Computed values

[DFT (PBEsol)] delafossite AgRhO2 (R-3m): a = 3.057 Å, unit-cell parameter c = 18.62 Å, mass density = 8.027 g/cm³, avg. NN distance rNN = 2.048 Å; vs experiment: a = 3.069, c = 18.591 Å (powder X-ray diffraction)
[DFT (PBE)] Ge2SiN4 (R3m), ε_biax = -1.5% in the (0001) plane: a = 5.670 Å, unit-cell parameter c = 14.14 Å, mass density = 5.802 g/cm³, avg. NN distance rNN = 1.865 Å, minimum first-shell coordination distance d_min of Si = 1.803 Å, largest Si–ligand distance in the first coordination shell = 1.937 Å
[GFN1-xTB (tight binding)] AgCuCl2 (P3m1): G_Hill = 7.57 GPa, E_VRH = 21.56 GPa, C11 = 53.50 GPa, C12 = 40.43 GPa, C13 = 43.34 GPa
[MACE-MPA-0 (machine-learned potential)] HfZrGe2O8 (Pm): formation energy = -2.61 eV/atom
[DFT (PBEsol)] AgZn (P4/mmm), initial space group Cmmm: formation energy = -0.06 eV/atom; vs experiment: AgZn (β-brass (B2), Pm-3m): formation enthalpy = -6.27 kJ/mol (298 K)
[DFT (PBEsol)] CsRe2O6 (Fd-3m): mass density = 7.378 g/cm³, avg. NN distance rNN = 2.067 Å, a = 10.27 Å, mean distance d_avg of the 6 nearest atoms from the Re site = 1.923 Å
[DFT (LDA)] Cs3Sb (Fm-3m), at 2 GPa (remark: doubtful): ⟨ε∞⟩ = 9.208, long-wavelength refractive index n∞ averaged over polarisation directions = 3.034; vs experiment: Cs3Sb (phase not stated) at ambient pressure: refractive index = 0.378 (at 206 nm)
[DFT (r2SCAN)] SrCr2F8 (C2/m): magnetic moment per atom = 0.00 μB per atom
[DFT (PBE)] BaHg (Pm-3m) (remark: without LO-TO splitting): top zone-centre optical mode = 67 1/cm
[DFT (PBE)] TaW3GeSi7 (Cm), +4.5% uniaxial strain along [010]: total energy per atom referenced to zero strain = 22.33 meV/atom, longitudinal stress in uniaxial tension (+) or compression (−) = 11.65 GPa
[DFT (PBE)] TaNb2VO10 (Pm), ε_biax = -2.25% in the (001) plane: theoretical E_gap = 1.64 eV
[PBE+D3(BJ)] SbVS4 (P3m1), ε_biax = -3% in the (0001) plane: a = 3.364 Å, unit-cell parameter c = 11.66 Å, mass density = 4.374 g/cm³, avg. NN distance rNN = 2.473 Å, minimum first-shell coordination distance d_min of Sb = 2.564 Å, largest Sb–ligand distance in the first coordination shell = 2.565 Å
[DFT (PBEsol)] YScIn2N4 (Pmmm), +2% strain applied along the [001] axis (remark: without LO-TO splitting): top zone-centre optical mode = 546 1/cm
[DFT (PBEsol)] SnCSi6 (R3m): mean atomic volume = 18.6 Å³/atom
[DFT (LDA)] ScInN2 (P-3m1): mean atomic volume = 11.6 Å³/atom
[DFT (PBE)] NaCuO (I4/mmm), -1.5% biaxial strain in the (100) plane: effective mass of electrons = 0.62 m_e
[DFT (PBE)] TiAlSc2O6 (R32): mass density = 3.644 g/cm³, avg. NN distance rNN = 1.874 Å, a = 5.338 Å, unit-cell parameter c = 14.44 Å, mean distance d_avg of the 3 nearest atoms from the Al site = 1.745 Å
[DFT (PBEsol)] SnSi3O8 (R3m): theoretical E_gap = 3.07 eV
[DFT (PBEsol)] GaAlS3 (R-3c): orientationally averaged effective hole mass (harmonic average) = 0.352 m_e
[DFT (PBEsol)] Ti3AlO6 (R3): formation energy = -2.99 eV/atom
[DFT (r2SCAN)] Si3GeGa2 (F222): mass density = 4.867 g/cm³, avg. NN distance rNN = 2.534 Å, a = 2.769 Å, cell length b = 6.852 Å, unit-cell parameter c = 21.32 Å, mean distance d_avg of the 10 nearest atoms from the Ga site = 2.906 Å
[DFT (r2SCAN)] HfZrTi2O8 (P2), +1.5% strain applied along the [010] axis: effective mass of electrons = 2.11 m_e
[DFT (LDA)] SnPbO3 (Amm2), -2.4% biaxial strain in the (001) plane (remark: doubtful): total energy per atom referenced to zero strain = 15.45 meV/atom
[DFT (PBE)] Mn3Rh4Si3 (Cmc21): formation energy = -0.43 eV/atom
[DFT (PBE)] MgZn5O6 (R3), ε_biax = +2% in the (0001) plane: orientationally averaged effective hole mass (harmonic average) = 0.609 m_e
[WC] HfZrN2 (P4mm), ε_biax = +2% in the (001) plane (remark: doubtful): DOS within ~0.4 eV of EF = 0.318 states/eV per atom
[GFN1-xTB (tight binding)] Al4P3As (Amm2) (remark: without LO-TO splitting): top zone-centre optical mode = 385 1/cm
[DFT (PBEsol)] BaSrTi2O6 (Amm2): mean atomic volume = 12.4 Å³/atom
[PET-OMAD-S (machine-learned potential)] Cs3BiSbBr9 (P3m1) (remark: without LO-TO splitting): top zone-centre optical mode = 197 1/cm
[DFT (PBE)] HgZnS2 (R3m), at 4 GPa: frequency of the lowest Γ-point optical mode (negative values denote imaginary frequencies) = 31.70 1/cm
[GFN1-xTB (tight binding)] ZrS2, sheet, +1.2% uniaxial strain in its plane, at right angles to a shortest lattice vector (remark: without LO-TO splitting): top zone-centre optical mode = 280 1/cm
[DFT (PBEsol)] Mg3PdCu8 (P-4m2), +6.75% shear strain between [100] and [001]: avg. NN distance rNN = 2.504 Å, minimum first-shell coordination distance d_min of Cu = 2.371 Å, largest Cu–ligand distance in the first coordination shell = 2.971 Å